Calculated properties

formula & symmetry & system & theory & calculated minimum vertical band gap [eV] & experiment \\
\hline
h-ScN & P63/mmc & -2% uniaxial strain along [0001] & PBEsol0 & 2.899 & unstrained ScN (rock-salt, Fm-3m): smallest direct gap = 2.1 eV \\
Ge3N2O3 & Cmc2_1, No. 36 & - & HSE06@PBE & 2.835 & - \\
ordered Sn0.5Si0.25Ge0.25O2 & Pmmm, No. 47 & +1% biaxial strain in the (001) plane, other dimensions held & DFT (PBEsol) & 0.868 & - \\
2H-tin(IV) sulfide & - & +1.6% biaxial strain in the (0001) plane, other dimensions held & GW (G₀W₀@LDA) & 2.187 & unstrained SnS2 (P-3m1): smallest direct gap = 2.88 eV (optical measurement) \\
B2NP & R3m & +2% biaxial strain in the (0001) plane, other dimensions held & HSE03 & 2.065 & - \\
yttrium niobate & P2_1/c, No. 14 & -1.5% biaxial strain in the (100) plane & HSE06@PBE & 4.194 & unstrained YNbO4 (monoclinic fergusonite, C2/c): band gap = 4.55 eV (powder, UV-vis diffuse reflectance) \\
ordered InP0.6As0.4 & R3m, No. 160 & - & r2SCAN meta-GGA & 0.612 & InP0.6As0.4 (alloy, F-43m): band gap = 0.93 eV (film, 4 K, photoluminescence) \\
ScAl3O6 & R3 & - & r2SCAN meta-GGA & 5.845 & - \\
HfSi2C3 & P6_3mc, No. 186 & - & HSE06 hybrid DFT & 1.722 & - \\
ordered CdSn0.5Si0.5O3 & R3, No. 146 & - & PBEsol+D3(BJ) & 1.687 & - \\
Ga3AlP3Sb & Pmm2 & - & HSE06+D3(BJ)-ATM & 1.526 & - \\
cubic SrTiO3 & Pm-3m & -1% biaxial strain in the (110) plane & PBE0 & 4.320 & unstrained SrTiO3 (Pm-3m): smallest direct gap = 3.85 eV (spectroscopic ellipsometry at room temperature) \\
RbAgO & I4/mmm, No. 139 & - & HSE06@PBE & 2.902 & - \\
HfSiC2 & P6_3mc, No. 186 & on the lattice of TiSiC2 & vdW-DF-cx & 0.920 & - \\
ordered Ba0.5Sr0.5TiO3 & I4mm, No. 107 & - & optB86b-vdW & 1.799 & Ba0.5Sr0.5TiO3 (alloy, Pm-3m): smallest direct gap = 3.96 eV (film, optical transmittance) \\
zinc-blende ZnS & F-43m, No. 216 & - & GW (G₀W₀@PBE) & 3.315 & band gap = 3.68 eV (zincblende, 300 K) \\